## Mo1 N4 Nb3 (P-6m2), neutral vacant nitrogen site (VN) (next to 3 Mo and 3 Nb), 32-site supercell, all Δμ = 0 relative to the elemental phases
r2SCAN+SOC results
defect formation energy: 1.3 eV

## CaIr2B2, (010) film, about 9 Å thick
PBEsol results
calculated band gap: 0.0 eV

## Bi1 Br1 Se1, neutral vacant bromine site (VBr) in a sheet, 36-atom simulation cell
HSE06 results
height between the outermost atoms: 3.591 Å
mean outward shift of the defect site's first shell of neighbours: -0.089 Å
largest shift of a host atom: 0.200 Å

## Ag2 Al2 Y1 (Cmme), cadmium at the aluminum position (CdAl) (5-fold site), 1/12 substitution
r2SCAN results
lattice constant a: 6.021 Å
lattice constant b: 6.059 Å
lattice constant c: 10.98 Å
mean distance from the doped site to its 5 nearest neighbours: 2.722 Å
change in volume per atom: 1.350 %

## Ag3AsO4 (P-1), Se substituting for O (2-fold site), 1 in 16
SCAN+rVV10 results
calculated widest gap near the Fermi level: 0.316 eV
calculated gap between filled and empty levels: 0.316 eV
experiment: Ag3AsO4 (P-43n): optical gap 1.55 eV (from a Tauc plot for direct transitions, at an unstated temperature, by diffuse reflectance, on a powder)

## Au2 La1 (Imma)
PET-OMAD-S (machine-learned potential) results
remark: doubtful: it relaxed to a cell whose proportions differ from the given one's by over 8%
energy of formation: -0.8 eV/atom

## Co3Ga2Sn2 (C2/m)
r2SCAN results
net moment: 0.2 μB/atom

## Nb7 Ni1 Zr1 (Imm2)
HSE06 results
energy of formation: 0.0 eV/atom

## C15 ScAl<sub>2</sub> (Fd-3m), cadmium at the aluminum position (CdAl), 1/16 substitution
SevenNet-l3i5 (machine-learned potential) results
substitution energy: 0.5 eV

## C40 CrSi<sub>2</sub> (P6<sub>2</sub>22), zinc at the silicon position (ZnSi), 1/18 substitution
r2SCAN results
lattice constant a: 4.400 Å
lattice constant c: 6.288 Å
mean distance from the doped site to its 10 nearest neighbours: 2.523 Å
change in volume per atom: 1.032 %

## Ag3 Au4 In2, thin (001)-oriented layer, thickness ≈ 8 Å, indices referred to the ordered cell, Ni substituted for the outermost Ag
SG4 results
density of states within about 0.2 eV of the Fermi level: 0.564 states/eV per atom

## Ge1 La1 Pt2 (Cmcm)
PET-OMat-S (machine-learned potential) results
remark: without LO-TO splitting
top optical phonon: 239 cm-1

## Au3 Ba1 Ge1 (I4mm), (100) slab, film thickness 4.7 Å
AM05 results
density of states within about 0.2 eV of the Fermi level: 0.533 states/eV per atom

## Cd1 O1 (I4/mcm), (101) slab, film thickness 8.0 Å
r2SCAN results
electron affinity: 4.5 eV

## Pt3 Se4 Te2, ultrathin sheet
HSE06 results
remark: doubtful
ionization energy: 5.2 eV

## As1 Au1 Ca2 O6 (C2/m)
HSE06 results
calculated band gap: 3.6 eV